First-principles data

anatase (titania) by LDA+U -> volume 11.5 Å³/atom [experiment: volume 12.01 Å³/atom (diffraction)]
Pb2AlTaO6 (No. 123), biaxially strained by -1% in the (001) plane by GGA-PBE -> volume 12.4 Å³/atom
Li8HfO6 (No. 148), biaxially strained by +2.4% in the (0001) plane by PET-OMAD-S (machine-learned potential) -> volume 9.0 Å³/atom
β-Si3N4 (P63/m), -0.5% biaxial strain in the (10-10) plane by GFN1-xTB (tight binding) -> volume 11.3 Å³/atom [experiment: unstrained Si3N4 (P63/m): volume 10.40 Å³/atom (295 K, diffraction)]
W2MoReS8 (No. 44), -2.4% strain applied along the [100] axis by optB88-vdW -> volume 18.2 Å³/atom
NiAuSn8 (No. 21) by r²SCAN -> volume 24.0 Å³/atom
MgZnHf2O6 (No. 146), biaxially strained by -1.6% in the (0001) plane by GGA-PBEsol -> volume 11.2 Å³/atom
rock-salt TiC (Fm-3m), +3% biaxial strain in the (111) plane by GGA-PBEsol -> volume 10.3 Å³/atom [experiment: unstrained TiC (Fm-3m): volume 10.13 Å³/atom (diffraction)]